DFT results

GFN1-xTB (tight binding) predicts that AlB3N4 (P3m1) ((11-20) biaxial strain, ε = -2%) has an energy relative to the unstrained cell of 12.27 meV/atom and a mean in-plane stress, positive in tension of -14.02 GPa.
MACE-MPA-0 (machine-learned potential) predicts that BaSrZrTiO6 (Pmm2) has a volume of 14 Å³/atom.
r²SCAN predicts that CaY6Au intermetallic (P-6m2) has a density of states within about 0.2 eV of the Fermi level of 1.736 states/eV per atom.
GGA-PBEsol gives Zr5C2N3 (R-3m) (+1.5% shear strain between [11-20] and [1-100]) a mean distance to the nearest neighbour of 2.277 Å, a shortest distance from C to its first shell of neighbours of 2.267 Å and a longest distance from C to its first shell of neighbours of 2.344 Å.
MACE-MPA-0 (machine-learned potential) predicts that HfO2 (hafnia) (Pbca) has a shear modulus (Hill average) of 72.25 GPa, a Young's modulus (Hill average) of 190.7 GPa, a Poisson's ratio (Hill average) of 0.320, a longitudinal speed of sound in a polycrystal of 5.575 km/s, a transverse speed of sound in a polycrystal of 2.870 km/s and an elastic Debye temperature of 404.0 K. Measurements on HfO2 (P21/c) find a shear modulus of 109.2 GPa (powder, sonic resonance at room temperature), a Young's modulus of 283.6 GPa (powder, sonic resonance at room temperature) and a Debye temperature of 484 K (polycrystal, from elastic constants, from sonic-resonance elastic moduli). Measurements on HfO2 (phase not stated) find a Poisson's ratio of 0.2.
PET-OMat-S (machine-learned potential) gives TaNbSi2C4 (P3m1) (P3m1 site ordering, fraction of unlike pairs = 20%) an energy relative to the P3m1 order with 40% unlike pairs of -84.96 meV/atom.
GGA-PBE predicts that FeIrNi2 intermetallic (Pmm2) (+1.5% [010] uniaxial strain, lateral dimensions fixed) has a calculated band gap of 0.0 eV.
GGA-PBE predicts that a two-dimensional structure of NbSe2 (niobium diselenide) (εxx = +2%, other strain components zero, x ∥ shortest lattice vector) has a density of states within about 0.2 eV of the Fermi level of 0.928 states/eV per atom, an energy relative to the unstrained cell of 3.354 meV/atom and a uniaxial stress, positive in tension of 1.653 N/m.
GGA-PBEsol gives Zr2FePt3 intermetallic (R-3m) ([0001], [1-100] shear strain component = +5.4%) a spin polarisation near the Fermi level of -37.88 % and a shear stress of 4.207 GPa.
AM05 predicts that RbO4I (F-43m) (under an applied pressure of 6 GPa) has a volume of 19 Å³/atom. In experiments on RbO4I (I41/a) at ambient pressure, the volume is 19.04 Å³/atom (diffraction).
HSE06@PBE predicts that In2SeS (Pmn2_1) ((001) biaxial strain, ε = +1.6%) has a calculated smallest direct gap of 2.138 eV.
r²SCAN predicts that chalcopyrite MgSiN2 (I-42d) (+1.6% uniaxial strain along [001]) has an energy relative to the unstrained cell of 0.789 meV/atom and a uniaxial stress, positive in tension of 1.543 GPa.
r²SCAN predicts that Sn2SiGe3 (P3m1) ((0001) biaxial strain, ε = -1.5%) has a strain normal to the (0001) plane of 0.498 %.
PET-MAD-S 1.6+D3(BJ) (machine-learned potential) predicts that the aluminum indium gallium nitride AlIn2GaN4 (Cm) has a volume of 13 Å³/atom.
LAK predicts that Sr2Ti2P2OF2 (I4/mmm) has a density of states within about 0.2 eV of the Fermi level of 0.380 states/eV per atom.
GGA-PBEsol predicts that SnSi4C5 (Imm2) has a formation energy of 0.0 eV/atom.
GFN1-xTB (tight binding) gives PbSi3C4 (Pmm2) a mean electron effective mass of 0.39 m_e.
r²SCAN gives the cobalt zinc oxide CoZnO2 (Cm) a largest spin moment on one atom of 2.512 μB.
r²SCAN predicts that Li2O3 (Pn-3m) (remark: doubtful) has a density of states within about 0.2 eV of the Fermi level of 0.380 states/eV per atom.
GGA-PBEsol gives the hafnium vanadium selenide HfVSe4 (R-3m) a formation energy of -0.7 eV/atom.
GFN1-xTB (tight binding) gives SiC (silicon carbide) (P3m1) a volume of 12 Å³/atom. In the lab, SiC (R3m) shows a volume of 10.35 Å³/atom (diffraction).
WC predicts that infinite-layer CaCuO2 has an elastic Debye temperature of 576.4 K.
optB88-vdW predicts that rock-salt lead telluride (Fm-3m) (+1% uniaxial deformation along [001]) has a volume of 37 Å³/atom. Experiment gives unstrained PbTe (Fm-3m) a volume of 33.36 Å³/atom (120 K, diffraction).
GGA-PBE gives BiSn intermetallic (Fm-3m) (-1% uniaxial deformation along [110]) (remark: doubtful: the k-mesh, or the interpolation on it, may be too coarse) a density of states within about 0.2 eV of the Fermi level of 0.614 states/eV per atom and a mean Fermi velocity of 12.62 10⁵ m/s.
GGA-PBE predicts that a two-dimensional structure of GeF4 (germanium tetrafluoride) has a mean distance to the nearest neighbour of 1.804 Å, a height between the outermost atoms of 3.459 Å, a lattice constant a of 3.833 Å and a mean distance from the Ge site to its 6 nearest neighbours of 1.854 Å.
PW91 predicts that Ta2PSbS2 (Cm) ([010], [100] shear strain component = +0.75%) has a density of states within about 0.2 eV of the Fermi level of 0.335 states/eV per atom.
MACE-MPA-0 (machine-learned potential) gives the scandium gallium aluminum nitride ScGa2Al3N6 (Cm) a volume of 12 Å³/atom.
GGA-PBEsol gives Hf4C3N (Cmmm) (-1.5% uniaxial strain along [100]) a density of states within about 0.2 eV of the Fermi level of 0.168 states/eV per atom, an energy relative to the unstrained cell of 4.117 meV/atom and a uniaxial stress, positive in tension of -7.343 GPa.
optB86b-vdW predicts that zinc-blende SnGe (remark: without LO-TO splitting) has a highest zone-center phonon frequency of 223 cm-1.
r²SCAN gives ZrHfGe2Si2 (C2) (remark: doubtful: it includes the strain energy of another functional's geometry) a formation energy of -0.5 eV/atom.
GGA-PBE predicts that ZrNbCu2 intermetallic (Pmma) has a density of 7.880 g/cm³, a mean distance to the nearest neighbour of 2.609 Å, a lattice constant a of 4.071 Å, a lattice constant b of 3.038 Å, a lattice constant c of 10.61 Å and a mean distance from the Nb site to its 13 nearest neighbours of 2.929 Å.
r²SCAN gives R8 silicon (-0.5% uniaxial deformation along [0001]) an energy relative to the unstrained cell of 0.207 meV/atom and a uniaxial stress, positive in tension of -0.710 GPa.